Computed values

monoclinic CdMnTe2 (space group #8) by WC → largest spin moment on one atom 4.125 μB
Ge3Si5C5Sn3 (space group R3m) by DFT-PBE → density of states within about 0.4 eV of the Fermi level 0.118 states/eV per atom
hexagonal-diamond germanium, +1.5% biaxial strain parallel to (0001), zero out-of-plane strain by GFN1-xTB (tight binding) → energy relative to the unstrained cell 5.515 meV/atom, mean in-plane stress, positive in tension 2.320 GPa
orthorhombic Fe2CoPtNi8 (space group #38), -1.2% uniaxial deformation along [001] by DFT-PBEsol → net moment 1.02 μB/atom
hexagonal Mo3AlC2 (space group #194), (0001) biaxial strain, ε = -1.2% by PET-OMAD-S (machine-learned potential) → volume 12.0 Å³/atom
half-Heusler TiCoAs (space group #216) by DFT-PBE → energy of formation -0.81 eV/atom
Fe3Co2Ni (space group P4/mmm) by DFT (LDA) (remark: without LO-TO splitting) → top optical phonon 272 cm-1
monoclinic Ta2VMn (space group #10) by DFT (LDA) → volume 14.3 Å³/atom
rhombohedral ordered PbZr0.5Hf0.5O3 (space group #160) by DFT-PBE → mean electron mass 0.36 m_e
paratellurite (tellurium(IV) oxide), (001) biaxial strain, ε = +0.8% by HSE06@PBE → calculated band gap 3.76 eV; vs experimental value: unstrained TeO2 (α, P41212): optical gap 3.75 eV
trigonal HfSeS (space group #164), +3% biaxial strain parallel to (0001), zero out-of-plane strain by LDA (VWN) → calculated smallest direct gap 0.929 eV
ZnPtF6 (space group R-3) by DFT-PBEsol → lattice constant a 4.989 Å, lattice constant c 13.73 Å, density 6.304 g/cm³, mean distance to the nearest neighbour 1.952 Å, shortest distance from Zn to its first shell of neighbours 2.022 Å, longest distance from Zn to its first shell of neighbours 2.022 Å; vs experimental value: a = 4.98, c = 13.82 Å (diffraction), density 6.31 g/cm³ (LiSbF6 type, powder)
MgHf2O5 (space group Cmcm), +2.25% uniaxial strain along [001] by PET-OMat-S (machine-learned potential) → energy relative to the unstrained cell 4.307 meV/atom, uniaxial stress, positive in tension 4.519 GPa
zircon-type scandium(III) phosphate, (001) biaxial strain, ε = +0.5% by DFT-PBEsol → hole mass (harmonic mean over directions) 2.419 m_e, energy relative to the unstrained cell 0.272 meV/atom, mean in-plane stress, positive in tension 1.270 GPa
monoclinic ordered Ta0.5Nb0.5N (space group #12), (001) biaxial strain, ε = -1.5% by rSCAN → density of states within about 0.2 eV of the Fermi level 0.160 states/eV per atom
InAlO3 (space group R3c), +2% biaxial strain in the (0001) plane, other dimensions held by DFT (LDA) → calculated band gap 2.22 eV
monoclinic TaW5Mo2 (space group #6), (010) biaxial strain, ε = -2% by DFT-PBEsol → lattice constant a 2.687 Å, lattice constant b 4.547 Å, lattice constant c 10.15 Å, density 17.36 g/cm³, mean distance to the nearest neighbour 2.663 Å, shortest distance from W to its first shell of neighbours 2.654 Å
CoC2N2S2, ultrathin sheet, uniaxial strain of +6% in the sheet plane, transverse to the shortest primitive vector, no Poisson relaxation by DFT-PBE → lowest optical phonon at the zone centre (negative if imaginary) 55.50 cm⁻¹
rhombohedral Li9P2N (space group #166), (10-10) biaxial strain, ε = -1.5% by DFT-PBEsol → static permittivity 12.0
anti-Ruddlesden-Popper Sr4Sb2O (space group #139) by DFT-PBEsol (remark: doubtful: it includes the strain energy of another functional's geometry) → energy of formation -1.60 eV/atom
MnSb2Se2Te2, ultrathin sheet by DFT-r2SCAN → ionization energy 5.21 eV
trigonal Fe3CoPt2 (space group #156) by EAM (force field) → lowest optical phonon at the zone centre (negative if imaginary) 48.13 cm⁻¹
cubic Zr3VC4 (space group #221), (110) biaxial strain, ε = +1% by WC → density of states within about 0.2 eV of the Fermi level 0.359 states/eV per atom
tetragonal rutile tin(IV) oxide, (001) biaxial strain, ε = +1% by rigid-ion Morse (force field) → volume 12.1 Å³/atom; vs experimental value: unstrained SnO2 (P42/mnm): volume 11.97 Å³/atom (diffraction)